Simulation summary

Within PET-OMat-S (machine-learned potential), FeCoNi (space group I4mm, #107) is found to have a ΔE$_f$ of -0.01 eV/atom.
Within SCAN, Bi$_2$FeAlO$_6$ (space group R3, #146) (+2.25% shear, axes [1$\bar{1}$00] and [0001]) is found to have a maximum spin magnetic moment on a single atom of 4.105 Bohr magnetons.
Within r2SCAN+rVV10, Cd$_2$Ti$_2$P$_3$Cl$_3$ (space group C2/m, #12) (under 6 GPa pressure) is found to have a computed band-gap energy of 0.19 eV.
Ga$_3$Al$_3$N$_5$As (space group Cm, #8) was studied in LAK, where its DOS near E$_F$ (about ±0.4 eV) equals 0.032 states/eV per atom.
Cs$_2$MnCl$_6$ (space group Fm$\bar{3}$m, #225) was studied in PBEsol, where its volume per atom equals 28.7 A^3/atom.
Pb$_4$SnSe$_5$ (space group I4/mmm, #139) was studied in PET-OMat-S (machine-learned potential), where its ΔE$_f$ equals -0.54 eV/atom.
Mg$_4$TiN$_4$ (space group P$\bar{4}$3m, #215) was studied in PBE, where its volume per atom equals 12.6 A^3/atom.
Within PBEsol, ScBi$_2$FeO$_6$ (space group R3, #146) (under uniaxial strain of +2.4% in the [0001] direction, other dimensions fixed) is found to have a computed band-gap energy of 0.88 eV.
Within HSE06, AgCl (space group P6$_3$mc, #186) is found to have a computed minimum direct band gap of 2.784 eV. In the lab, AgCl (Fm-3m) shows a smallest direct gap of 5.15 eV (single crystal, direct transition at zone centre).
A nanosheet of Bi$_3$SbTe$_6$ (biaxially strained in plane by +2.4%) was studied in HSE06, where its ionisation energy equals 5.68 eV.
ScYAl2O6 (space group P-3m1) was studied in optB88-vdW, where its volume per atom equals 11.3 A^3/atom.
Ca$_3$Zn$_4$As$_4$ (space group Immm, #71) was studied in revPBE (remark: doubtful: it includes the strain energy of another functional's geometry), where its ΔE$_f$ equals -0.59 eV/atom.
Within r2SCAN, LaBiSc2O6 (lanthanum bismuth scandium oxide) (space group P-3m1) is found to have a volume per atom of 14.8 A^3/atom.
WSTe (space group R3m) (-0.5% biaxial strain in the (0001) plane) was studied in PBE+D3(BJ), where its strain energy equals 0.755 meV per atom and its average in-plane normal stress (+ tensile, − compressive) equals -1.118 GPa.
Within PW91, Fe (space group Fm$\bar{3}$m, #225) (remark: doubtful) is found to have a volume per atom of 10.3 A^3/atom. Experimentally, Fe (Im-3m) has a volume of 11.73 Å³/atom (diffraction).
ZrTiO4 (space group P2/c) (-1% biaxial strain in the (010) plane) was studied in PBEsol, where its strain energy equals 1.603 meV per atom and its average in-plane normal stress (+ tensile, − compressive) equals -1.860 GPa.